DFT results

ScPb₂NbO₆ (No. 38); PBE; lattice parameter a: 8.110 Å; unit-cell edge length b: 5.889 Å; unit-cell parameter c: 6.023 Å; mass per unit volume: 7.484 g cm⁻³; mean nearest-neighbour distance: 2.043 Å; d_min(Sc–first shell): 2.035 Å
Li₈RhO₆ (No. 185); PBE (remark: doubtful: the k-mesh, or the interpolation on it, may be too coarse); N(E) within ~0.4 eV of E_F: 0.113 states/eV per atom
Sn₄CSi₃ (No. 25); LAK; N(E) within ~0.2 eV of E_F: 0.154 states/eV per atom
ordered Cd₀.₂₅Hg₀.₂₅Zn₀.₅S (No. 156), under biaxial strain of -2% in the (0001) plane; PBE; strain perpendicular to the (0001) plane: 1.387 %
orthorhombic potassium thioantimonate, +2% equibiaxial strain in (001), other strain components zero; PBE; mean nearest-neighbour distance: 2.706 Å; d_min(S–first shell): 2.369 Å; distance from S to its farthest first-shell neighbor: 2.378 Å
SrAl₂TiO₆ (No. 155); rigid-ion Morse (force field) (remark: without LO-TO splitting); maximum zone-center phonon frequency (no LO-TO splitting): 868 cm^-1
BaCa3O4 (C2/m); HSE06@PBE; theoretical bandgap: 4.73 eV
ordered In₀.₅Ga₀.₅S₀.₂₅Se₀.₇₅ (No. 156), under biaxial strain of +2% in the (0001) plane; PBE+D4; theoretical bandgap: 0.17 eV
Cu2InGaO4 (P-3m1), +1.2% biaxial strain in the (0001) plane; PBE; E(ε) − E(0): 2.222 meV per atom; mean in-plane normal stress in the tension-positive convention: 2.404 GPa
tetragonal barium peroxide (No. 139); MACE-MPA-0 (machine-learned potential); ΔH_f: -2.04 eV atom⁻¹; vs expt.: formation enthalpy = -152.4 kcal/mol (291 K)
Ni₂PdSn (No. 216); WC; softest optical mode frequency at q = 0 (negative if unstable): 147.5 cm^-1
BaCd₂P₂ (No. 164), +1.6% equibiaxial strain in (0001), other strain components zero; HSE06; theoretical direct gap E_g,dir: 1.094 eV; vs expt.: unstrained BaCd2P2 (P-3m1): band gap = 1.46 eV (powder, photoluminescence)